Calculated properties

compound, space group, system, functional, remark, result, lab value
NaCl-type BrNa, -, -, r²SCAN+D4, -, mean atomic volume 25.6 Å3/atom, "volume = 26.65 Å³/atom (305 K, diffraction)"
Cr4Pb2O9F2, C2/m, -, DFT-r2SCAN, -, total magnetic moment per atom 0.47 μ_B/atom, -
tetragonal MnSiW4, P4/mcc, -, DFT-PBE, -, "calculated E_CBM − E_VBM over the mesh k-points only (may exceed the true E_g, taken as 0 if below 0.1 eV) 0.00 eV", -
trigonal AlGaSb2, P3m1, -1.5% equibiaxial strain in (11-20), DFT (LDA), -, lowest ω_opt(Γ) (< 0 if imaginary) 37.37 1/cm, -
Hg2STe, P-4m2, +1% uniaxial strain along [001], DFT-PBEsol, -, lattice parameter a 4.377 Å; unit-cell edge length c 6.246 Å; crystallographic density D_x 7.785 g/cm³; average nearest-neighbor distance 2.644 Å; d_min(Hg–first shell) 2.595 Å; longest Hg–X distance (X = first-shell neighbor) 2.788 Å, -
trigonal As3Ga6NP2, P31m, -, DFT-PBE, -, formation energy from the elements -0.28 eV atom⁻¹, -
monoclinic NbSi6W2, C2/m, -, DFT-PBE, -, mean atomic volume 14.0 Å3/atom, -
Zr4CN3, Pm-3m, -4.5% biaxial strain in the (001) plane, PET-MAD-S 1.6 (machine-learned potential), -, mean atomic volume 11.4 Å3/atom, -
Cs2TiCl6, Fm-3m, at 6 GPa, DFT-PBEsol, -, lattice parameter a 9.427 Å; crystallographic density D_x 4.173 g/cm³; average nearest-neighbor distance 2.540 Å; d_min(Cl–first shell) 2.314 Å; longest Cl–X distance (X = first-shell neighbor) 2.314 Å; dilatation ΔV/V -20.52 %, "Cs2TiCl6 (Fm-3m) at ambient pressure: a = 10.24 Å, density = 3.28 g/cm³ (298 K)"
monoclinic Ge4SSe3, Pm, uniaxial strain ∥ [100]: +2.4%, rVV10, without LO-TO splitting, highest optical phonon frequency at Γ 273 1/cm, -
rhombohedral AsBrMg2, R3m, 8 GPa, PET-OMat-S (machine-learned potential), without LO-TO splitting, highest optical phonon frequency at Γ 370 1/cm, -
B2 AlCo, Pm-3m, "+2% [111] uniaxial strain, lateral dimensions fixed", MACE-MPA-0 (machine-learned potential), -, lowest ω_opt(Γ) (< 0 if imaginary) 257.5 1/cm, -
WSe3, P-1, -, revTPSS, -, mean atomic volume 22.8 Å3/atom, -
orthorhombic CRe2SiY, Cmcm, uniaxial strain ∥ [100]: -1.5%, DFT-PBEsol, -, lattice parameter a 3.855 Å; lattice constant b 10.84 Å; unit-cell edge length c 7.270 Å; crystallographic density D_x 10.96 g/cm³; average nearest-neighbor distance 2.188 Å; d_min(C–first shell) 1.932 Å, -
ReO3-type AlF3, -, +1.5% equibiaxial strain in (111), DFT-PBEsol, -, mean atomic volume 11.9 Å3/atom, unstrained AlF3 (R-3c): volume = 10.90 Å³/atom (diffraction)
BNO2, -, sheet, DFT-PBEsol, -, lowest ω_opt(Γ) (< 0 if imaginary) 207.1 1/cm, -
cubic BaTiO3, Pm-3m, -4.5% biaxial strain in the (001) plane, DFT-PBEsol, without LO-TO splitting, highest optical phonon frequency at Γ 557 1/cm, "unstrained BaTiO3 (P4mm): highest zone-centre phonon = 515 cm⁻¹ (single crystal, Raman)"
tetragonal GeO4Si, I4_1md, uniaxial strain ∥ [001]: -2%, rigid-ion Morse (force field), -, total energy per atom referenced to zero strain 5.397 meV/atom; σ_uniaxial (tensile > 0) -9.950 GPa, -
Na2PtO6, R-3, at 3 GPa, PET-OMat-S+D3(BJ) (machine-learned potential), -, mean atomic volume 11.0 Å3/atom, -
orthorhombic Ga2MnTi, Cmmm, -, DFT (LDA), -, total magnetic moment per atom 0.50 μ_B/atom, -
Cr3Si-type NiV3, -, -, DFT-PBE, -, N(E) within ~0.2 eV of E_F 1.387 states/eV per atom, -
beta-tridymite O2Si, -, -3% equibiaxial strain in (11-20), non-SCC DFTB (tight binding), -, total energy per atom referenced to zero strain 21.30 meV/atom; half-trace of the in-plane stress tensor (compression negative) -6.857 GPa, -
orthorhombic HfO4Sn, Cmmm, uniaxial strain ∥ [010]: -1%, MACE-MPA-0 (machine-learned potential), -, mean atomic volume 12.6 Å3/atom, -
rhombohedral NNi4, R-3m, -, DFT-PBE, -, formation energy from the elements 0.29 eV atom⁻¹, -
tetragonal LaSb2SmTe2, P4mm, -0.75% equibiaxial strain in (100), PET-OMat-S (machine-learned potential), -, total energy per atom referenced to zero strain 0.980 meV/atom; half-trace of the in-plane stress tensor (compression negative) -0.693 GPa, -
tetragonal Cd2Co3O5, I-4m2, -, DFT-r2SCAN, -, N(E) within ~0.2 eV of E_F 0.230 states/eV per atom; spin polarisation near the Fermi level -69.06 %; maximum site-projected spin moment 2.630 Bohr magnetons, -
cubic HfO6SnSr2, Fm-3m, 4.5 GPa, DFT-PBE, -, CBM effective mass 0.35 m_0, -
monoclinic Cd2CoMgO4, Cm, "-4.5% [001] uniaxial strain, lateral dimensions fixed", DFT-PBEsol, -, total magnetic moment per atom 0.00 μ_B/atom, -
rhombohedral Lu4O12Ti3, R-3, 8 GPa, DFT (LDA), -, "calculated direct gap E_g,dir 2.670 eV", -
AlFeP2S6, -, "sheet, uniaxial strain ε_xx = -1.2%, x ∥ shortest lattice vector", PET-OMat-S (machine-learned potential), -, total energy per atom referenced to zero strain 1.011 meV/atom; uniaxial stress as force per unit width (positive for tension) -0.927 N/m, -
orthorhombic perovskite O3SrZr, Pnma, uniaxial strain ∥ [010]: -2%, DFT-r2SCAN, -, "calculated direct gap E_g,dir 4.306 eV", -
rhombohedral KLiNb2O6, R32, -, SevenNet-0 (machine-learned potential), -, lowest ω_opt(Γ) (< 0 if imaginary) -216.5 1/cm, -